According to MACE-MPA-0 (machine-learned potential), HfTaTi2Si4 in Pmm2 (at 3 GPa) has a cell volume per atom of 15.3 Å³ per atom.

At the DFT (r2SCAN) level, Cu1 In1 in R-3m (at 5 GPa) shows a cell volume per atom of 16.8 Å³ per atom.

At the DFT (LDA) level, Ag1 Al1 Li2 in Fm-3m shows a cell volume per atom of 14.1 Å³ per atom. In experiments on Ag1 Al1 Li2 (F-43m), the volume is 16.00 Å³/atom (diffraction).

At the PET-OMAD-S (machine-learned potential) level, N2 Si1 Zr1 in P4/mmm shows a cell volume per atom of 11.1 Å³ per atom.

According to DFT-PBE, C1 N2 Nb2 V1 in Immm (remark: doubtful) has a cell volume per atom of 10.3 Å³ per atom.

At the DFT-PBE level, Co9 P5 Pr1 in P6₃/mmc shows a cell volume per atom of 12.6 Å³ per atom.

At the DFT (r2SCAN) level, Nb4VSe8 in P63/mmc (at 8 GPa) shows a cell volume per atom of 19.0 Å³ per atom.

According to DFT-PBE, B4 Co1 Fe7 in Amm2 (at 2.5 GPa) has a cell volume per atom of 8.9 Å³ per atom.

At the MACE-MPA-0 (machine-learned potential) level, ferric vanadate in Cmmm shows a cell volume per atom of 10.5 Å³ per atom. In the lab, FeVO4 (Cmcm) shows a volume of 11.86 Å³/atom (diffraction).

At the MACE-MPA-0 (machine-learned potential) level, PbAl2HfO6 in P4/mmm shows a cell volume per atom of 10.5 Å³ per atom.

At the r²SCAN+D3(BJ) level, Al4 Ba1 in I4/mmm (ε_biax = +4.5% in the (001) plane) shows a cell volume per atom of 24.7 Å³ per atom.

At the DFT (LDA) level, Ge2Si in I-4m2 shows a cell volume per atom of 21.6 Å³ per atom.

According to DFT-PBEsol, Al5 Ga1 N3 P3 in Cm (ε_biax = -0.5% in the (001) plane) has a cell volume per atom of 14.7 Å³ per atom.

At the PET-OMat-S (machine-learned potential) level, ordered Ga₀.₂Al₀.₈Sb in Cm shows a cell volume per atom of 30.2 Å³ per atom.

At the PET-OMat-S (machine-learned potential) level, wurtzite magnesium telluride (Cmc21 symmetry before relaxation) shows a cell volume per atom of 34.5 Å³ per atom. Experimentally, MgTe (P63mc) has a volume of 33.00 Å³/atom (diffraction).

At the PET-OMat-S (machine-learned potential) level, rhodium aluminide in R-3m shows a cell volume per atom of 14.2 Å³ per atom.